First-principles data

Q: What does DFT (PBEsol) give for rhombohedral In₄GaAs₂P₃ (R3m)?
A: The mean atomic volume is 25.4 Å³ per atom.

Q: What does SOGGA give for EuMn2Sb2 (P-3m1) (remark: not the ground state)?
A: The mean atomic volume is 22.7 Å³ per atom.

Task: estimate the DFT (r2SCAN) result for HfTa5C6 (P-3m1).
Answer: phonon-limited basal-plane resistivity at room temperature 24.68 μΩ-cm, phonon resistivity ρph parallel to c at room temperature 29.49 μΩ-cm, e-ph coupling constant 0.828 and electronic mean free path at room temperature 3.973 nm

Q: What does DD-RSH-CAM give for rhombohedral Hf₃S₃Se₂Te (R3)?
A: The calculated lowest direct bandgap is 2.042 eV.

Task: estimate the optPBE-vdW result for tetragonal Sc₂RuSn (P4/mmm).
Answer: formation energy from the elements -0.63 eV atom⁻¹

Task: estimate the hybrid DFT (HSE06) result for orthorhombic VCr₃B₂ (Fmm2).
Answer: formation energy from the elements 0.06 eV atom⁻¹

When unstrained MgTe (F-43m) is measured, the band gap is 3.5 eV (quoted in the Experimental column of Table 1).
Task: estimate the DFT (r2SCAN) result for zinc-blende MgTe ((001)-plane biaxial strain: +1.6%).
Answer: calculated lowest direct bandgap 2.977 eV

Q: What does hybrid DFT (HSE06) give for cubic NbCo₄Al (F4̄3m)?
A: The mean atomic volume is 11.7 Å³ per atom.

Q: What does rVV10 give for rhombohedral Fr₄ZnP₂ (R3̄m) (remark: without LO-TO splitting)?
A: The highest optical phonon frequency at Γ is 385 cm^-1.

Experimentally, Al0.8In0.2N (alloy, P63mc) has a band gap of 4.44 eV (film, in the basal plane, 300 K, spectroscopic ellipsometry).
Q: What does hybrid DFT (HSE06) give for rhombohedral InAl₄N₅ (R3̄m) (4 GPa)?
A: The calculated lowest direct bandgap is 4.755 eV.

Q: What does DFT (r2SCAN) give for tetragonal ScAg₂Ga₂ (I4/mmm) (fixed YAg₂Ga₂ cell)?
A: The min. optical phonon freq. at Γ (imag. as negative) is 55.69 cm^-1.

Q: What does DFT (r2SCAN) give for tetragonal MgAs₂ (I4₁22)?
A: The density is 3.994 g/cc, the mean NN distance is 2.529 Å, the unit-cell edge length a is 7.937 Å, the c lattice constant is 4.597 Å and the avg. NN distance at the Mg site (4 neighbors) is 2.666 Å.